* TiAl3-type InPd3, at 2.5 GPa: GGA-PBEsol lowest zone-center optical phonon frequency (negative if imaginary) 143.2 cm-1
* CaLaZnCu (P3m1): HSE03+SOC mean atomic volume 27.2 A^3/atom
* rock-salt sodium bromide, -2% uniaxial strain along [110]: PET-OMAD-S+D3(BJ) (machine-learned potential) mean atomic volume 24.3 A^3/atom [measured: unstrained NaBr (Fm-3m): volume 26.65 Å³/atom (305 K, diffraction)]
* barium titanium tungsten oxide BaTiWO6 (P312): DFT-LDA mean clamped-ion dielectric constant 4.545, long-wavelength index of refraction (isotropic average) 2.132, birefringence n_∥ − n_⊥ relative to the optic axis -0.362
* copper silicide Cu2Si (R-3m): HSE06 hybrid DFT calculated band gap E_g 0.00 eV
* ZrS2 (zirconium disulfide) (P6_3mc): HSE06+D3(BJ) calculated minimum vertical band gap 2.246 eV
* Sn7C (Pmm2), +1.5% uniaxial strain along [001], other dimensions held: MVS near-Fermi-level density of states (DOS, window half-width ≈ 0.2 eV) 0.086 states/eV per atom
* AuCs5O2Te (P4/mmm): GGA-PBEsol (remark: doubtful) directionally averaged hole effective mass (harmonic mean) 1.726 m_e
* indium aluminum nitride In2Al3N5 (R3m), at 5 GPa: r2SCAN meta-GGA static relative permittivity 9.4
* yttrium carbide Y3C (Immm): HISS calculated band gap E_g 0.00 eV
* barium strontium iron nitride BaSrFe2N6 (Fm-3m): GGA-PBEsol mean atomic volume 11.3 A^3/atom
* Pb2C (I-4m2): r2SCAN meta-GGA mean atomic volume 25.0 A^3/atom
* Pd-Au-Al compound Pd2Au2Al (I4/mmm): optB88-vdW mean atomic volume 16.0 A^3/atom
* GaInSe2I2 (Cm), +1.5% biaxial strain in the (010) plane: DFT-LDA (remark: without LO-TO splitting) top zone-centre optical mode 260 cm-1
* niobium nitride Nb4N3 (R-3m): PET-MAD-S 1.6 (machine-learned potential) elastic stiffness coefficient c44 130.6 GPa, Voigt-Reuss-Hill Poisson ratio ν_VRH 0.324, longitudinal wave speed c_L in a polycrystal 5.840 km s⁻¹, polycrystalline transverse sound velocity 2.982 km s⁻¹, Debye temperature from elastic constants 433.3 K
* Co-Cu-Al compound CoCuAl2 (P4/mmm), on the lattice of TiCuAl2: GGA-PBEsol net spin moment 0.11 Bohr magnetons per atom